DFT results

Formula, Symmetry, System, Method, Remark, Result, lab value
L12 Pt3In, Pm-3m, -1.5% biaxial strain parallel to (001), PBEsol, -, electronic DOS in a window of about ±0.2 eV centered on the Fermi energy 0.725 states/eV per atom; mean magnitude of the group velocity on the Fermi surface 3.971 10⁵ m/s; directionally averaged bare plasma frequency 4.924 eV; Drude plasma frequency for light polarized in the basal plane 5.020 eV; intraband plasma frequency ωp (E ∥ c) 4.726 eV; orientationally averaged ρλ figure of merit 9.407 10⁻¹⁶ Ω m², -
TaWTiRu, F-43m, -, LDA, -, electronic DOS in a window of about ±0.2 eV centered on the Fermi energy 0.548 states/eV per atom; mean magnitude of the group velocity on the Fermi surface 4.727 10⁵ m/s, -
rock-salt LaS, Fm-3m, -, PBEsol, -, electronic DOS in a window of about ±0.2 eV centered on the Fermi energy 0.550 states/eV per atom; mean magnitude of the group velocity on the Fermi surface 7.179 10⁵ m/s; directionally averaged bare plasma frequency 5.877 eV; orientationally averaged ρλ figure of merit 10.93 10⁻¹⁶ Ω m², -
Nb-W-Mo compound NbWMo2, Cmmm, -, revTPSS, -, electronic DOS in a window of about ±0.2 eV centered on the Fermi energy 0.448 states/eV per atom; mean magnitude of the group velocity on the Fermi surface 7.516 10⁵ m/s, -
rock salt ZrC, Fm-3m, at p = 8 GPa, PW91, -, electronic DOS in a window of about ±0.2 eV centered on the Fermi energy 0.148 states/eV per atom, -
HfTiC2, P4/mmm, -, RPBE, -, electronic DOS in a window of about ±0.2 eV centered on the Fermi energy 0.146 states/eV per atom, -
Ti-Ag-Al compound TiAgAl2, P4/mmm, -, PBEsol, -, electronic DOS in a window of about ±0.2 eV centered on the Fermi energy 0.484 states/eV per atom; mean magnitude of the group velocity on the Fermi surface 4.630 10⁵ m/s; Hill shear modulus 65.45 GPa; isotropic Young's modulus in the Voigt–Reuss–Hill (VRH) scheme 166.1 GPa; elastic constant C11 192.4 GPa; elastic constant C12 80.29 GPa, -
D022 TiAl3, I4/mmm, uniaxial strain ∥ [110]: -1%, PBE, -, electronic DOS in a window of about ±0.2 eV centered on the Fermi energy 0.432 states/eV per atom; mean magnitude of the group velocity on the Fermi surface 4.659 10⁵ m/s; total energy per atom referenced to zero strain 1.489 meV/atom; uniaxial stress (tension positive) -2.675 GPa, -
alpha-Ti, -, -, PBEsol, -, electronic DOS in a window of about ±0.2 eV centered on the Fermi energy 1.066 states/eV per atom; mean magnitude of the group velocity on the Fermi surface 2.748 10⁵ m/s; directionally averaged bare plasma frequency 3.927 eV; Drude plasma frequency for light polarized in the basal plane 3.898 eV; intraband plasma frequency ωp (E ∥ c) 3.983 eV; orientationally averaged ρλ figure of merit 11.42 10⁻¹⁶ Ω m², plasma energy = 2.52 eV (Drude fit by eye to infrared optical constants)
hcp Hf, P63/mmc, +4.5% shear strain between [0001] and [11-20], revPBE, -, electronic DOS in a window of about ±0.2 eV centered on the Fermi energy 0.812 states/eV per atom; mean magnitude of the group velocity on the Fermi surface 3.878 10⁵ m/s; directionally averaged bare plasma frequency 4.078 eV; orientationally averaged ρλ figure of merit 13.93 10⁻¹⁶ Ω m²; total energy per atom referenced to zero strain 8.267 meV/atom; shear stress 2.493 GPa, -
WC-type ZrTe, -, uniaxial strain ∥ [0001]: +2.4%, PBEsol, doubtful, electronic DOS in a window of about ±0.2 eV centered on the Fermi energy 0.128 states/eV per atom, -
Rb, Im-3m, -, PBE, -, electronic DOS in a window of about ±0.2 eV centered on the Fermi energy 0.892 states/eV per atom; mean magnitude of the group velocity on the Fermi surface 7.283 10⁵ m/s; directionally averaged bare plasma frequency 3.812 eV; orientationally averaged ρλ figure of merit 24.71 10⁻¹⁶ Ω m², "plasma energy = 3.65 eV (from optical plasma edge, core polarisation neglected)"